DFT results

1. lanthanum fluoride selenide (LaSeF) (P63/mmc), biaxially strained by +2% in the (0001) plane: r2SCAN+D3(BJ) calculated smallest direct gap 2.039 eV; vs measured: unstrained LaSeF (P63/mmc): band gap 2.81 eV (powder, diffuse reflectance)
2. Nb2Pb (I4/mmm): GGA-PBEsol V/N 19.4 Å³/atom
3. GeIF3 (Cmc21), at p = 3 GPa: rVV10 electron band mass 0.41 m0
4. La3Ru2Pb3 (C2/m): GGA-PBEsol lowest Γ-point phonon frequency excluding acoustic modes (imaginary reported as negative) 44.65 1/cm
5. Ta3Ru2 (R-3m): GGA-PBEsol calculated E_g 0.00 eV
6. strontium peroxide (SrO2) (Pnma): GGA-PBEsol V/N 17.1 Å³/atom; vs measured: SrO2 (I4/mmm): volume 13.76 Å³/atom (diffraction)
7. Li2HgSiSe3Te (Cc): GGA-PBEsol ρ_calc 4.966 g/cm³, nearest-neighbor distance averaged over all atoms 2.414 Å, lattice constant a 11.18 Å, b-axis lattice constant 8.481 Å, lattice constant c 8.563 Å, interaxial angle β in the conventional cell 91.30 deg
8. Ti4TaC5 (I4/m): HSEsol+SOC electronic DOS in a window of about ±0.2 eV centered on the Fermi energy 0.156 states/eV per atom